Simulation summary

GGA-PBEsol gives TaNb5AsP5 in #8 an a-axis lattice constant of 11.83 Å, a cell length b of 3.327 Å and a lattice parameter c of 10.04 Å. GGA-PBEsol gives the (110) surface of CoNiCu in I4mm (8.7 Å film) an average distance from each atom to its closest neighbor of 2.400 Å, a separation of the film's two opposite outermost atomic planes of 6.993 Å and a shortest nearest-neighbor distance of 2.354 Å. DFT-LDA gives ordered Mg0.375Zn0.625Se0.75Te0.25 in #1 a mean nearest-neighbour (NN) distance of magnesium for a coordination number of 4 of 2.586 Å. DFT-LDA gives a Zn dopant on an Al site (next to 4 N) in Ga4Al2N5P in #156 (1 out of 8) a density of electronic states g(E) within roughly 0.4 eV on either side of the Fermi level of 0.043 states/eV per atom. WC predicts that MgCu2 in #227 has a density of electronic states g(E) within roughly 0.4 eV on either side of the Fermi level of 0.402 states/eV per atom. r²SCAN gives a (100)-oriented surface of ordered Mg0.2Hg0.6Zn0.2Te in #44 (film 9.1 angstroms in thickness) a valence band maximum below the vacuum level of 5.31 eV. GGA-PBEsol gives a neutral Si antisite on the Zr site (8-fold site) in HfZr2SiO8 in #82 (24-site supercell, all Δμ = 0 relative to the elemental phases) (remark: doubtful) a ΔE_f of 6.25 eV. GGA-PBEsol predicts that a neutral In vacancy (next to 2 As and 2 P) in In2Ga2P3As in Pmm2 (32-atom cell) has a mean radial displacement of the defect's first coordination shell (positive outward) of -0.370 Å and a largest displacement of a host atom of 0.575 Å. GGA-PBEsol predicts that Bi substituting for Sn in SnSi4C5 in P3m1 (1 in 4) has a substitution energy E_sub of 2.98 eV. r²SCAN predicts that half-Heusler HfNiSi has a computed band gap of 0.84 eV. GGA-PBEsol predicts that the (010) surface of orthorhombic PtSi in Pnma (7.2 Å film) has a density of electronic states g(E) within roughly 0.2 eV on either side of the Fermi level of 0.363 states/eV per atom. PBE+D3(BJ) gives an O dopant on a P site in BaCd2P2 in #164 (1 out of 12) (remark: doubtful: the moment doesn't fit the electron count, so bands are partly filled on this k-mesh) a total magnetic moment per cell of 0.778 μB and a highest spin moment of any atom of 0.136 μB. DFT-LDA predicts that a (001)-oriented surface of CoNi2Si6 in #71 (film 17.0 angstroms in thickness) (remark: doubtful: it includes the strain energy of another functional's geometry) has a surface energy per unit area of 1.78 J m⁻². GGA-PBEsol predicts that a (10-10)-oriented surface of NaSnSb in #186 (film 3.7 angstroms in thickness) has an electron affinity (EA) of 4.10 eV. r²SCAN gives a 2D slab of Nb2CS2 (remark: doubtful) a density of electronic states g(E) within roughly 0.4 eV on either side of the Fermi level of 0.257 states/eV per atom. PBE+D3(BJ) predicts that a (100)-oriented surface of silver thiophosphate (Ag3PS4) in #31 (film 15.1 angstroms in thickness) has an electron affinity (EA) of 3.96 eV. GGA-PBEsol gives a neutral C monovacancy (site 2 of 4) in NbSi3C4 in #160 (32-site supercell, all Δμ = 0 relative to the elemental phases) a ΔE_f of 0.76 eV. GGA-PBE predicts that ScInGa2O6 in Cm has an effective mass of electrons of 0.30 m0. DFT-LDA predicts that a neutral Ge vacancy in SnGeO4 in Cmmm (24-atom cell, from the pure elements) (remark: doubtful: it includes the strain energy of another functional's geometry) has a ΔE_f of 11.74 eV. GGA-PBEsol gives ordered InAlAs0.75P0.25Bi in #44 a mean nearest-neighbour (NN) distance of phosphorus for a coordination number of 4 of 2.533 Å. HSE gives the (0001) surface of hexagonal Na3Bi in P63/mmc (9.6 Å film) a computed direct band gap of 0.538 eV. As measured, Na3Bi (monolayer (single triple layer), (001) oriented, P63/mmc) has a band gap of 0.44 eV (monolayer, film, 5 K, scanning tunnelling spectroscopy). GGA-PBE predicts that a Cl dopant on an O site (next to 1 Cu) in ordered CuIn0.5Ga0.5O2 in #164 (x_Cl = 6.25%) has an a-axis lattice constant of 3.230 Å, a lattice parameter c of 11.78 Å, a mean nearest-neighbor distance d_NN of the dopant site of 2.186 Å and a change in average atomic volume of 3.470 %. PBE+D3(BJ) gives a neutral Te antisite on the Se site (site 3 of 3) in ordered MoSe1.5Te0.5 in #156 (periodic cell with 24 atoms) a mean radial displacement of the defect's first coordination shell (positive outward) of 0.046 Å and a largest displacement of a host atom of 0.048 Å. GGA-PBEsol predicts that ordered PbSe0.2Te0.8 in #139 has an a-axis lattice constant of 4.515 Å and a lattice parameter c of 31.86 Å.